Q: What does GGA-PBEsol give for a neutral vacancy on the Pd sublattice (V_Pd) in Fe5MnPd2 (Pmmm, orthorhombic) (32-atom host supercell, chemical potentials taken from the elemental phases)?
A: The energy of formation is 1.84 eV.

Q: What does SevenNet-l3i5 (machine-learned potential) give for a neutral Mg-on-Sr antisite defect (Mg_Sr) in BaMgO6SrTa (F-43m, cubic) (40-atom host supercell, chemical potentials taken from the elemental phases)?
A: The energy of formation is 2.19 eV.

Q: What does r²SCAN give for the FeLa2O6Sn(11-20) surface (R-3, rhombohedral) (t_film = 5.8 Å) (remark: not the ground state)?
A: The avg. NN distance rNN is 2.046 angstrom, the slab thickness d between the centres of the outermost atoms is 4.803 angstrom and the minimum nearest-neighbour distance is 1.898 angstrom.

Q: What does r²SCAN give for Nb at the Ni position (Nb_Ni) in L12 GeNi3 (substitution level 1/24)?
A: The lattice parameter along the a axis is 3.566 angstrom, the average distance from the dopant site to its 12 nearest neighbors is 2.589 angstrom and the relative change in mean atomic volume is 2.843 %.

Q: What does HSE06 give for the (100) surface of SrAuP (Immm) (6.4 Å film)?
A: The computed energy band gap is 0.00 eV.

Task: estimate the BEEF-vdW result for a neutral vacancy on the Sc sublattice (V_Sc) in N4Sc4Zr (I4/m, tetragonal) (36-atom host supercell, chemical potentials taken from the elemental phases) (remark: doubtful: it includes the strain energy of another functional's geometry).
Answer: energy of formation 3.98 eV

Task: estimate the r2SCAN+rVV10 result for the CoPSe(100) surface (P2_1/c, monoclinic) (t_film = 16.6 Å).
Answer: E_surf 0.86 J/m^2

Q: What does LDA give for P at the O position (P_O) in 2H delafossite AgAlO2 (substitution level 1/16)?
A: The computed largest spacing between adjacent energy levels near the Fermi level is 0.281 eV and the computed HOMO-LUMO gap is 0.000 eV.
Experiment gives undoped AgAlO2 (Pna21) a band gap of 2.83 eV.